With DFT-PBEsol, we obtain for δ-HfN (keeping the ScN lattice) (remark: doubtful) a bulk modulus B0 of 309 GPa. Experiment gives unstrained HfN (Fm-3m) a bulk modulus of 260 GPa.
With GFN1-xTB (tight binding), we obtain for tetragonal ordered InP0.8Sb0.2 (I-4, no. 82) a bulk modulus B0 of 63 GPa.
Calculations on cubic GaSe (Fm-3m, no. 225) with PBE+D3(BJ) yield a bulk modulus B0 of 67 GPa. Experiment gives GaSe (P-6m2) a bulk modulus of 35.5 GPa (synchrotron X-ray diffraction in a diamond anvil cell).
Calculations on TiAu (Pm-3m) (on the lattice of TiZn) with DFT (r2SCAN) yield a bulk modulus B0 of 260 GPa.
With MACE-MPA-0 (machine-learned potential), we obtain for tetragonal MnZnO2 (I4_1/amd, no. 141) a bulk modulus B0 of 170 GPa.
Calculations on tetragonal CaPbAl4Te8 (P422, no. 89) with PET-MAD-S 1.6 (machine-learned potential) yield a bulk modulus B0 of 28 GPa.
Calculations on monoclinic KLaAl2As2 (Pm, no. 6) with PET-OMAD-S (machine-learned potential) yield a bulk modulus B0 of 24 GPa.
Calculations on monoclinic ordered Sn0.25Si0.75O2 (C2, no. 5) with rigid-ion Morse (force field) yield a bulk modulus B0 of 10 GPa.